Calculated properties

[r2SCAN+rVV10] Ta2MoSe4Te2 in P3m1, -1.2% uniaxial strain along [11-20] (remark: without LO-TO splitting): highest Γ-point phonon frequency = 294 cm^-1
[MACE-MPA-0 (machine-learned potential)] Ag2HgGeTe4 in I-4, (001) plane strained biaxially by -0.75% (remark: without LO-TO splitting): highest Γ-point phonon frequency = 173 cm^-1
[DFT-PBEsol] Hf2CrN3 in Immm (remark: without LO-TO splitting): highest Γ-point phonon frequency = 637 cm^-1
[PET-OMAD-S (machine-learned potential)] BeCu2SiS4 in I-42m (remark: without LO-TO splitting): highest Γ-point phonon frequency = 571 cm^-1
[DFT-PBEsol] NbRhPb in F-43m (remark: without LO-TO splitting): highest Γ-point phonon frequency = 209 cm^-1
[PET-OMAD-S+D3(BJ) (machine-learned potential)] Au2HgCl2Br2 in C2, in the unit cell of Ag2HgCl2Br2 (remark: without LO-TO splitting): highest Γ-point phonon frequency = 315 cm^-1
[DFT-PBEsol] Zr3PbO8 in P-43m (remark: without LO-TO splitting): highest Γ-point phonon frequency = 654 cm^-1
[DFT-PBEsol] Cu2CaCl4 in P-42m (remark: without LO-TO splitting): highest Γ-point phonon frequency = 274 cm^-1
[DFT-PBEsol] ordered GaP0.2As0.2Sb0.6 in R3m, (10-10) plane strained biaxially by -1.6% (remark: without LO-TO splitting): highest Γ-point phonon frequency = 349 cm^-1
[PET-MAD-S 1.6 (machine-learned potential)] L12 Ni3Sn in Pm-3m, (001) plane strained biaxially by -1.5% (remark: without LO-TO splitting): highest Γ-point phonon frequency = 265 cm^-1
[SevenNet-l3i5 (machine-learned potential)] CrCdAlF6 in P312 (remark: doubtful: it relaxed to a cell whose proportions differ from the given one's by over 8%; without LO-TO splitting): highest Γ-point phonon frequency = 529 cm^-1
[DFT (LDA)] S in P3221, ε_[0001] = +1.5%, uniaxial (remark: doubtful: it relaxed to a cell whose proportions differ from the given one's by over 8%; without LO-TO splitting): highest Γ-point phonon frequency = 489 cm^-1 [experiment: unstrained S (orthorhombic S8, Fddd): highest zone-centre phonon 470 cm⁻¹ (powder, Raman)]